Q: What does PBE give for NaO4Pd3 [Pm-3n]?
A: The K0 is 162 GPa.

Q: What does r²SCAN give for Be5LiNi [P-6m2]?
A: The K0 is 114 GPa.

Task: estimate the r²SCAN result for double perovskite Ba2O6ScTa.
Answer: K0 163 GPa

Q: What does r2SCAN+rVV10 give for Al3BO6 [P-3]?
A: The K0 is 108 GPa.

Q: What does r²SCAN give for Be2Lu [Fd-3m]?
A: The K0 is 83 GPa.

Q: What does r2SCAN+rVV10 give for baddeleyite titanium dioxide?
A: The K0 is 201 GPa.
Experimentally, it has a bulk modulus of 290 GPa (powder, high-pressure X-ray diffraction).

Task: estimate the r²SCAN result for AlF6LiMg [R3].
Answer: K0 70 GPa

Task: estimate the r²SCAN result for Ta3W2C4 [R-3m] (no spin).
Answer: K0 338 GPa

Q: What does r²SCAN give for LiIrB [P63/mmc]?
A: The K0 is 97 GPa.

Q: What does r²SCAN give for lithium orthogermanate [Cmcm]?
A: The K0 is 91 GPa.

Q: What does r²SCAN give for La2Ni2Zn [Immm]?
A: The K0 is 75 GPa.

Q: What does r²SCAN give for ordered CoTe0.5Se1.5 [P21]?
A: The K0 is 79 GPa.

Task: estimate the r²SCAN result for Be2CuFe3Si2 [P-4m2].
Answer: K0 171 GPa

Q: What does r²SCAN give for titanium monoboride [I41/amd]?
A: The K0 is 217 GPa.

Q: What does r²SCAN give for Ti3BeN [Cmcm]?
A: The K0 is 165 GPa.

Task: estimate the PBE result for BBeOTi3 [Cmcm].
Answer: K0 181 GPa

Task: estimate the PBE result for SmNiZn [P-62m].
Answer: K0 82 GPa

Task: estimate the r2SCAN+U result for Al3Co3Cr2O12 [R3].
Answer: K0 240 GPa

Q: What does PBE give for Ga7ZnZr2 [Imm2] (no spin)?
A: The K0 is 84 GPa.

Task: estimate the r²SCAN result for Na2PRu [P4/nmm].
Answer: K0 31 GPa

Task: estimate the r2SCAN+rVV10 result for Ba2OTe [P4/nmm].
Answer: K0 41 GPa

Q: What does PBE give for SScSeY [P63mc]?
A: The K0 is 88 GPa.

Q: What does r²SCAN give for infinite-layer FeO2Sr?
A: The K0 is 119 GPa.

Task: estimate the r²SCAN result for CrSb2Ti5 [I4/mcm].
Answer: K0 115 GPa